1. CuAl2-type FeGe2: HSEsol mean atomic volume 14.4 Å³ per atom
2. CuZn2AlS4 in No. 121: r²SCAN mean atomic volume 19.0 Å³ per atom
3. Ba2SrWO6 in No. 225: PET-OMAD-S (machine-learned potential) mean atomic volume 15.7 Å³ per atom
4. wurtz-kesterite Cu2ZnSiS4, (100) in-plane biaxial strain of -1.2%: GGA-PBEsol mean atomic volume 17.3 Å³ per atom; vs lab value: unstrained Cu2ZnSiS4 (Pmn21): volume 18.26 Å³/atom (296 K, diffraction)
5. Al3AsSb2 in P3m1: PET-OMAD-S (machine-learned potential) mean atomic volume 27.0 Å³ per atom
6. W3Rh5 in Amm2: GGA-PBEsol mean atomic volume 14.2 Å³ per atom
7. HfTe2 in No. 186, under 3 GPa: HSE06+D3(BJ) mean atomic volume 26.7 Å³ per atom
8. La6Cu2SiGeSe14 in No. 143, uniaxial strain ε = -1.2% along [1-100]: GGA-PBEsol mean atomic volume 24.5 Å³ per atom
9. SrZn5 in P6/mmm: r²SCAN mean atomic volume 19.4 Å³ per atom; vs lab value: SrZn5 (Pnma): volume 19.59 Å³/atom (diffraction)
10. CoSi in No. 62: r²SCAN+SOC mean atomic volume 11.4 Å³ per atom
11. ScRhZn4 in No. 216, uniaxial strain ε = +1.2% along [001]: GGA-PBEsol mean atomic volume 14.2 Å³ per atom
12. L12-ordered Au3Cu: HSE mean atomic volume 16.3 Å³ per atom; vs lab value: volume 15.58 Å³/atom (diffraction)